First-principles data

Task: estimate the r2SCAN's bands with HSE06's correction to the gap (with spin-orbit coupling) result for Pd3K2Se4 (Fddd, no. 70) (temperature: 600, doping: 19).
Answer: theoretical band gap (+) or band overlap (−) with spin–orbit coupling 1.45 eV

Task: estimate the r2SCAN+rVV10 result for HgAg2SiSe4 (I-42m, no. 121).
Answer: net magnetic moment μ 0.00 μB/atom

Task: estimate the DFT (r2SCAN) result for Ag3Te2 (C2/m, no. 12).
Answer: D_calc 7.39 g/cm³, formation energy with respect to competing phases 16 meV per atom and cohesive energy 2.71 eV/atom

Task: estimate the DFT (r2SCAN) result for L10 ZnPd (P4/mmm, no. 123).
Answer: D_calc 10.22 g/cm³, formation energy with respect to competing phases -69 meV per atom, cohesive energy 3.37 eV/atom and density of states at the Fermi level 0.20 per eV per atom

Q: What does DFT (r2SCAN) give for Sr2F5 (R3m, no. 160)?
A: The average volume per atom is 14.3 Å3/atom.

Task: estimate the DFT (r2SCAN) result for AuRu2Sc3 (P-3m1, no. 164).
Answer: net magnetic moment μ 0.00 μB/atom

Task: estimate the AMSET without the carriers' screening of phonons (r2SCAN's bands fitted to HSE06's, with spin-orbit coupling) result for InZnAsTe (R3m, no. 160).
Answer: AMSET-predicted Seebeck coefficient α at 600 K for 10¹⁹ cm⁻³ electron doping -100 uV/K, polar optical phonon scattering rate of electrons in the pure crystal at 600 K 24.1 per ps and ratio of POP to total scattering rate for electrons in the pristine crystal at T = 600 K 94 %

Measurements on ThNF (R-3m) find a band gap of 3.0 eV (approximate experimental value).
Q: What does hybrid DFT (HSE06) give for thorium nitride fluoride (ThNF) (R-3m, no. 166)?
A: The theoretical smallest direct band-gap energy Eg,dir is 3.29 eV and the theoretical SOC-corrected band gap is 3.26 eV.

Task: estimate the revTPSS result for Co6Pa2C (Fm-3m, no. 225).
Answer: theoretical band gap Eg 0.00 eV

Task: estimate the an optimally tuned hybrid (PBE-based) result for BeSiAsP (Cc, no. 9).
Answer: tuned short-range exact-exchange admixture 26.6 % and spread of the WF selected for tuning 3.03 Å²

Experimentally, ZnCr2O4 (Fd-3m) has a volume of 10.32 Å³/atom (298 K, diffraction).
Task: estimate the PBEsol, at 300 K with vibrations result for spinel zinc chromite.
Answer: PBEsol volume at 300 K including vibrational effects 10.17 Å3/atom

Task: estimate the DFT (r2SCAN) result for BaZn2P2O8 (P2_1/c, no. 14).
Answer: phonon MFP at 50% of cumulative κL at 300 K from the Boltzmann transport equation with r2SCAN 20.1 nm and four-phonon scattering fraction for heat-carrying modes at 300 K from the Boltzmann transport equation with r2SCAN 33.8 %

Q: What does DFT (r2SCAN) give for GaAg3 (P-6m2, no. 187)?
A: The bulk resistivity at room temperature is 6.5 μΩ·cm.

Task: estimate the DFT (r2SCAN) result for FeNi2O4 (Fd-3m, no. 227).
Answer: site magnetic moment (max.) 3.55 Bohr magnetons, magnetization 0.34 T and absolute DOS spin polarization at EF 100 %

Q: What does r2SCAN0 give for xenotime yttrium phosphate (I4_1/amd, no. 141)?
A: The net magnetic moment μ is 0.00 μB/atom.

Q: What does DFT (r2SCAN) give for the (100) MgNa2SiO4 surface (Pc, no. 7) (remark: may be polar)?
A: The specific surface energy is 1.09 J/m^2.

Q: What does r2SCAN, from the Fermi surface give for AlAg3 (R3, no. 146)?
A: The average plasma frequency is 3.53 eV.

Task: estimate the DFT (r2SCAN) result for the (100) La3NTe3 surface (Pnma, no. 62).
Answer: specific surface energy 0.24 J/m^2

Q: What does DFT (r2SCAN) give for the (10-11) Zn2CaSb2 surface (P-3m1, no. 164)?
A: The specific surface energy is 0.35 J/m^2.

Experiment gives ScAgSe2 (orthorhombic, AgErSe2 type, P212121) a density of 5.33 g/cm³ (X-ray density).
Q: What does r2SCANh give for ScAgSe2 (P3m1, no. 156)?
A: The theoretical smallest direct band-gap energy Eg,dir is 2.43 eV, the D_calc is 5.41 g/cm³ and the formation energy with respect to competing phases is 17 meV per atom.

Task: estimate the DFT (r2SCAN) result for Tc3Co4Ge (I4/mmm).
Answer: E_f 0.11 eV/atom

Task: estimate the DFT (r2SCAN) result for La2N (R-3m, no. 166).
Answer: E_f -1.01 eV/atom

Task: estimate the DFT (r2SCAN) result for Mn2Er2Si2C (C2/m, no. 12).
Answer: D_calc 7.62 g/cm³, formation energy with respect to competing phases -38 meV per atom and density of states at the Fermi level 0.46 per eV per atom

In experiments on WSeS (alloy, P63/mmc), the optical gap is 1.77 eV (1 layer, micro-photoluminescence peak).
Task: estimate the hybrid DFT (HSE06) result for WSeS (P-3m1).
Answer: theoretical smallest direct band-gap energy Eg,dir 2.17 eV

Task: estimate the DFT-PBEsol result for ordered Hf0.8Zr0.2N (I4/m, no. 87).
Answer: E_f -1.89 eV/atom

Q: What does DFT (r2SCAN) give for RuTm2 (I4/mcm, no. 140)?
A: The r2SCAN electron-phonon resistivity at 300 K in the lowest-resistivity direction, including any SOC correction is 26.58 μΩ·cm.

Q: What does DFT (r2SCAN) give for NbTiC2 (R-3m, no. 166)?
A: The transport spin polarization (negative if minority spins dominate) is 0.00 %, the minimum plasma energy ħω_p over all directions is 5.80 eV, the largest principal plasma frequency is 6.03 eV, the bulk resistivity times mean free path, ρ0λ is 10.1 10⁻¹⁶ Ω m², the ρ0λ along the optimal transport axis is 9.5 10⁻¹⁶ Ω m² and the ρλ along the worst axis is 10.3 10⁻¹⁶ Ω m².

Task: estimate the Meep, on r2SCAN result for InPtPr (P-62m, no. 189).
Answer: WGP extinction ratio at 365 nm 31.1 dB and wire-grid transmittance T at λ = 365 nm 66 %

Task: estimate the r2SCAN+rVV10, from the optical spectrum result for TbScTe (P4/nmm).
Answer: ħω_p (Drude) 2.94 eV

Task: estimate the DFT (r2SCAN) result for Al2GeS (I-42d, no. 122).
Answer: D_calc 3.01 g/cm³, formation energy with respect to competing phases 41 meV per atom and cohesive energy 4.01 eV/atom

Q: What does PBEsol+DMFT at 600 K with no U on the anions give for GaMnGeO5 (Pnnm, no. 58)?
A: The photon energy at which an insulator's DMFT absorption coefficient reaches 5 μm⁻¹ is 3.8 eV, the optical absorption coefficient α at λ = 633 nm (DMFT) is 1.6 per μm, the 633 nm optical reflectivity within DMFT is 13 %, the Eg (paramagnetic, DMFT optics) is 1.9 eV and the fraction of incident solar energy absorbed by the 200 nm insulating layer in DMFT is 14 %.

Task: estimate the a thermal average over PBEsol's bands (fitted to HSE06's) result for calcium monophosphide (CaP) (P-62m, no. 189).
Answer: n-type conductivity effective mass from HSE06 bands 0.320 m_0